intermetallic ScZrNi₂ [Amm2]; r2SCAN meta-GGA; crystallographic density Dx: 6.42 g/cm^3; formation energy ΔEcp relative to the most competing phases: 15 meV atom⁻¹; energy of cohesion: 5.20 eV atom⁻¹; total density of states (TDOS) at EF: 0.62 per eV per atom
BePt(CN)₂ [R3m], compare: mixture; DFT-LDA; theoretical Kohn–Sham gap in the local-density approximation (LDA): 0.50 eV
MgSO4·4H2O [P1]; the RPA on the volume (on PBEsol's orbitals); RPA equilibrium volume: 8.86 Å³ per atom [experimental value: MgH8SO8 (P21/c): volume = 8.84 Å³/atom (diffraction)]
NaPtSi₃ (sodium platinum silicide) [I4mm]; r2SCAN meta-GGA; total magnetic moment per atom: 0.00 μ_B/atom